When the (11-20) surface of ScAlCTe (space group R3m) (15.2 Å film) is calculated with PBE, the calculated E_g^dir is 0.554 eV.

We ran PBE on the (100) surface plane of ordered Hf0.5Zr0.5Se2 (space group I-4m2) (7.9 Å thick film) and found that its calculated E_g^dir is 0.754 eV.

When the (100) surface plane of tetragonal strontium titanate (8.3 Å thick film) is calculated with HSE06, the calculated E_g^dir is 3.898 eV. As measured, bulk SrTiO3 (perovskite, I4/mcm) has a band gap of 3.26 eV (single crystal, 3 K, optical absorption).

When the (010) surface plane of CHfK4S6 (space group Imm2) (11.3 Å thick film) is calculated with optB86b-vdW, the calculated E_g^dir is 1.892 eV.

We ran HSE06 on the (010) surface of HfZrO4 (space group P21/m) (5.4 Å film) and found that its calculated E_g^dir is 4.614 eV.

We ran vdW-DF on the (0001) surface plane of ilmenite lithium niobate (18.5 Å thick film) and found that its calculated E_g^dir is 3.983 eV. In the lab, bulk LiNbO3 (R3c) shows a smallest direct gap of 4.3 eV (single crystal, 298 K, direct transition).

We ran LDA on the (11-20) surface of Ge2SiC (space group P3m1) (3.5 Å film) and found that its calculated E_g^dir is 0.445 eV.

We ran PBEsol on a (10-10)-oriented slab of ZnSe (zinc selenide) (ca. 14 Å thick, outermost selenium exchanged for tellurium) and found that its calculated E_g^dir is 0.992 eV.